Compound & Symmetry & Case & measured & Method & Remark & Result \\
\hline
Ta₆C₂N & P312 & +0.75% biaxial strain parallel to (0001) & - & r²SCAN & - & density of states within about 0.2 eV of the Fermi level 0.309 states/eV per atom \\
InGaPAs & P4̄m2 & -3.6% biaxial strain parallel to (110) & - & PBE & - & lowest optical phonon at the zone centre (negative if imaginary) 49.13 cm⁻¹ \\
GaAlSb₂ (gallium aluminum antimonide) & Cm & +1.5% uniaxial strain parallel to [010] & - & PET-OMat-S+D3(BJ) (machine-learned potential) & - & energy relative to the unstrained cell 1.421 meV/atom; uniaxial stress, positive in tension 1.074 GPa \\
RbZrBr3 & P63/mmc & +1.5% shear strain between [1-100] and [11-20] & - & PBEsol & - & density of states within about 0.2 eV of the Fermi level 0.474 states/eV per atom; energy relative to the unstrained cell 0.100 meV/atom; shear stress 0.078 GPa \\
Mn₅CdSe (manganese cadmium selenide) & P4/mmm & +1.6% biaxial strain parallel to (001) & - & PET-OMat-S (machine-learned potential) & - & energy relative to the unstrained cell 2.842 meV/atom; mean in-plane stress, positive in tension 1.685 GPa \\
TiCo2Al & P4/mmm & -2.4% uniaxial strain along [001] & - & LDA & - & lowest optical phonon at the zone centre (negative if imaginary) 204.6 cm⁻¹ \\
Co-In-Ni compound CoInNi & P3m1 & - & - & PBEsol & - & volume 14.0 Å³ per atom \\
Li-Ag-Ga compound LiAgGa₂ & Fm3̄m & - & - & MACE-MPA-0 (machine-learned potential) & - & volume 16.8 Å³ per atom \\
HfSiC₂ & P3m1 & - & - & PET-MAD-S 1.6 (machine-learned potential) & without LO-TO splitting & highest zone-center phonon 926 cm⁻¹ \\
Cu2Co3Ni3 & R-3m & - & - & PET-OMat-S (machine-learned potential) & - & volume 11.1 Å³ per atom \\
cubic perovskite YAlO₃ & - & - & - & PBEsol & - & electron effective mass 0.45 electron masses \\
LaYCo₂O₆ (lanthanum yttrium cobalt oxide) & P3̄m1 & - & - & PBEsol & not the ground state & volume 12.8 Å³ per atom \\
Co-Al compound CoAl₃ & P6̄m2 & - & - & PBE & - & density of states within about 0.2 eV of the Fermi level 0.595 states/eV per atom; mean Fermi velocity 3.971 10⁵ m/s; spin polarisation near the Fermi level -12.18 %; largest spin moment on one atom 0.452 μB \\
Mn-Co-Pt compound Mn₃Co₃Pt₂ & P4mm & +1% biaxial strain parallel to (001) & - & PBE & not the ground state & strain normal to the (001) plane -1.269 % \\
InSe & - & sheet, +2% biaxial strain in its plane & - & PBEsol+D3(BJ) & - & energy relative to the unstrained cell 5.716 meV/atom; mean in-plane stress, positive in tension 1.362 N/m \\
SnZnO₂ (tin zinc oxide) & P4̄m2 & - & - & PBE & - & volume 15.7 Å³ per atom \\
AuIn₂Sb₂ (gold indium antimonide) & C2/c & - & - & PET-OMat-S (machine-learned potential) & - & lowest optical phonon at the zone centre (negative if imaginary) 40.84 cm⁻¹ \\
BiIn₃O₆ (bismuth indium oxide) & R3 & +2% biaxial strain parallel to (0001) & - & PBEsol & - & hole mass (harmonic mean over directions) 2.281 m_e; energy relative to the unstrained cell 8.624 meV/atom; mean in-plane stress, positive in tension 5.239 GPa \\
LiMnRhO₄ (lithium manganese rhodium oxide) & Imma & +1% uniaxial strain parallel to [100] & - & PBEsol & - & longest distance from Mn to its first shell of neighbours 1.927 Å; mean transverse strain -0.296 % \\
SbMnSe₃ & C2/m & - & - & r²SCAN & - & magnetic moment 0.00 μB per atom \\
hexagonal Ni₂P & - & -2.4% uniaxial strain parallel to [0001] & - & r²SCAN & - & density of states within about 0.2 eV of the Fermi level 0.551 states/eV per atom; uniaxial stress, positive in tension -3.419 GPa \\
CaSO4 & F-43m & - & CaSO4 (Cmcm): volume 12.73 Å³/atom (diffraction) & PBEsol+D3 & - & volume 25.2 Å³ per atom \\
GaAlAs₂ (gallium aluminum arsenide) & P3m1 & - & - & MACE-MPA-0 (machine-learned potential) & - & volume 23.6 Å³ per atom \\
low-temperature monoclinic CsH₂PO₄ & - & - & volume 14.64 Å³/atom (diffraction) & MACE-MPA-0 (machine-learned potential) & - & volume 15.6 Å³ per atom \\
Au₂Ta₂P₃Cl₃ & Amm2 & - & - & PBE & - & density 8.095 g/cm³; mean distance to the nearest neighbour 2.488 Å; lattice constant a 9.180 Å; lattice constant b 3.209 Å; lattice constant c 13.30 Å \\
Ba₂AlTaO₆ (barium aluminum tantalum oxide) & P4/mmm & - & - & MACE-MPA-0 (machine-learned potential) & without LO-TO splitting & highest zone-center phonon 657 cm⁻¹ \\
Bi₃ScO₆ (bismuth scandium oxide) & P3m1 & - & - & PBEsol & - & electron effective mass 0.62 electron masses \\
W-Mo compound WMo₄ & Fmmm & +5.4% shear, axes [001] and [010] & - & EAM (force field) & - & energy relative to the unstrained cell 20.57 meV/atom; shear stress 7.577 GPa \\
In₂TeS & R3̄m & - & - & PET-OMAD-S (machine-learned potential) & - & lowest optical phonon at the zone centre (negative if imaginary) 77.03 cm⁻¹ \\
HgS & P3121 & - & volume 23.55 Å³/atom (diffraction) & PBEsol & - & volume 20.6 Å³ per atom \\
Mg₆CdZnSe₈ (magnesium cadmium zinc selenide) & C2/m & - & - & PBE & - & theoretical smallest direct gap 0.625 eV \\
Cs₅Fe₃O₆ (cesium iron oxide) & I4̄2d & - & - & PBE+U & - & theoretical gap between filled and empty bands at the mesh's k-points, which can be wider than the band gap (0 if under 0.1 eV) 2.24 eV \\